Calculated properties

DFT-PBEsol gives VNbC (P3m1) a V/N of 12 A^3/atom. MACE-MPA-0 (machine-learned potential) predicts that Mg$_{3}$CuO$_{4}$ (Cm, No. 8) (remark: without LO-TO splitting) has a highest phonon wavenumber at q = 0 (without LO–TO splitting) of 556 1/cm. PBE+D3 predicts that CuMgSe$_{2}$ (P$\bar{6}$m2, No. 187) (remark: doubtful: it includes the strain energy of another functional's geometry) has a formation energy per atom of -0.5 eV per atom. PW91 predicts that Fe$_{2}$Co$_{4}$GePb (P4/mmm, No. 123) has a magnetic moment per atom of 1.2 μB per atom. DFT-PBEsol gives ordered Sn$_{0.25}$Ge$_{0.5}$Si$_{0.25}$O$_{2}$ (Imm2, No. 44) ((100) plane strained biaxially by -1.5%) a calculated minimum direct band gap of 1.978 eV. DFT-PBEsol gives ordered Al$_{0.25}$In$_{0.75}$Sb$_{0.25}$P$_{0.75}$ (R3m, No. 160) (same cell size and shape as AlIn$_{3}$SbAs$_{3}$) a mean distance to the closest neighbouring atom of 2.561 angstrom and an average of the 4 shortest interatomic distances from the P site of 2.602 angstrom. DFT-r2SCAN predicts that YPt$_{2}$Ga$_{2}$ (I4/mmm, No. 139) ((110) plane strained biaxially by -4.5%) has a near-Fermi-level density of states (DOS, window half-width ≈ 0.2 eV) of 0.459 states/eV per atom. PBE+D3(BJ) predicts that orthorhombic Bi2Se3 (Pnma) has a length of lattice vector a of 11.66 angstrom, a lattice parameter b of 4.120 angstrom, a unit-cell parameter c of 11.43 angstrom, a ρ of 7.921 g/cc and a mean distance to the closest neighbouring atom of 2.812 angstrom. Experimentally, it has a = 11.83, b = 4.09, c = 11.62 Å (diffraction, on the paper's own axes). Experimentally, Bi2Se3 (hexagonal, R-3m) has a density of 7.5 g/cm³ (298 K).